Calculated properties

Task: estimate the DFT (r2SCAN) result for B$_4$PNSb$_2$ in Pmm2, no. 25.
Answer: atomic volume 13.2 Å³ per atom

Task: estimate the PET-OMat-S (machine-learned potential) result for AgInSTe in R3m, no. 160.
Answer: atomic volume 30.4 Å³ per atom

Q: What does vdW-DF3-opt1 give for Cd6Cu in R-3?
A: The atomic volume is 19.6 Å³ per atom.

Task: estimate the DFT (r2SCAN) result for Sr$_3$NbFe$_2$Se$_9$ in P-3m1, no. 164 (remark: doubtful).
Answer: atomic volume 24.9 Å³ per atom

As measured, Ta2B (I4/mcm) has a volume of 13.56 Å³/atom (diffraction).
Task: estimate the DFT (r2SCAN) result for ditantalum boride (Ta$_2$B) in I4/mcm, no. 140.
Answer: atomic volume 13.6 Å³ per atom

Task: estimate the r2SCAN+SOC result for TiVGe$_2$Si$_2$ in F222, no. 22.
Answer: atomic volume 14.1 Å³ per atom

Q: What does DFT (r2SCAN) give for A15 Mo3Al in Pm-3n (+1.5% biaxial strain in the (111) plane)?
A: The atomic volume is 15.4 Å³ per atom.

Task: estimate the SevenNet-l3i5 (machine-learned potential) result for Sr$_3$PbCu$_2$O$_6$ in P-1, no. 2 (P-1 order with 39% unlike pairs).
Answer: atomic volume 15.0 Å³ per atom